Crystal, Symmetry, System, Theory, Remark, Volume [Å³ per atom], measured
Mg5Pd4Pt, "P4/mmm, tetragonal", -, PET-OMAD-S (machine-learned potential), -, 15, -
pyrite IrO2, -, "biaxial ε_∥ = -1.5%, (001) plane", r2SCAN, -, 10, unstrained IrO2 (P42/mnm): volume 10.68 Å³/atom (diffraction)
In2SnS4, Cmcm, -, MACE-MPA-0 (machine-learned potential), -, 23, -
SnPt4S10, "C2/m, monoclinic", -, rev-vdW-DF2, -, 20, -
D019 WCo3, P63/mmc, -, PBEsol, -, 11, volume 11.69 Å³/atom (diffraction)
Ta2SnO6, "C2/m, monoclinic", "biaxial ε_∥ = -1.6%, (001) plane", MACE-MPA-0 (machine-learned potential), -, 15, unstrained Ta2SnO6 (Cc): volume 12.85 Å³/atom (diffraction)
Cu2ZnSnS4, "I-4, tetragonal", at a pressure of 8 GPa, r2SCAN, -, 18, "Cu2ZnSnS4 (I-4) at ambient pressure: volume 20.02 Å³/atom (293 K, diffraction)"
Cd4SeSPo2, "C2, monoclinic", -, PBEsol, -, 31, -
PbHg3S2Se2, Pmm2, Aem2 order, PBEsol, -, 29, -
Ge2Si11C, "Imm2, orthorhombic", -, r2SCAN, -, 19, -
Ca2FeRh3, "R-3m, rhombohedral", -, SevenNet-0 (machine-learned potential), not the ground state, 18, -
MgTe2, "R-3m, rhombohedral", -, PBEsol, -, 32, MgTe2 (Pa-3): volume 28.89 Å³/atom (diffraction)
Y5N3O3, "Pmm2, orthorhombic", -, r2SCAN, -, 20, -
MoTlOF2, P4/mmm, P4/mmm order, PET-OMat-S (machine-learned potential), doubtful: it relaxed to a cell whose proportions differ from the given one's by over 8%, 16, -
CsKInBi, "R3m, rhombohedral", at a pressure of 1.5 GPa, HSE06, -, 40, -
C8H10, P21/c, at 1 GPa, HSE06+D3, -, 8, "C8H10 (P21/c) at ambient pressure: volume 9.18 Å³/atom (160 K, diffraction)"
brookite TiO2, Pbca, -, PBEsol, -, 11, volume 10.72 Å³/atom (diffraction)
CdTaNi2, "P4/mmm, tetragonal", -, HSE06, -, 15, -
BaSrTiS4, "P21/m, monoclinic", -, PET-MAD-S 1.6 (machine-learned potential), -, 27, -
WTiO4, "I41md, tetragonal", "biaxial ε_∥ = +1.6%, (001) plane", r2SCAN, -, 11, -
NbW6Al, "R-3m, rhombohedral", -, r2SCAN+SOC, -, 16, -
A15 V3Pt, -, "biaxial ε_∥ = -2%, (001) plane", PBEsol, -, 13, unstrained V3Pt (Pm-3n): volume 13.95 Å³/atom (diffraction)
NiAu8, "I4/mmm, tetragonal", "ε_[100] = -1%, uniaxial", r2SCAN, -, 17, -
Mn2Pt, "P-3m1, trigonal", at a pressure of 20 GPa, PET-OMat-S (machine-learned potential), -, 12, -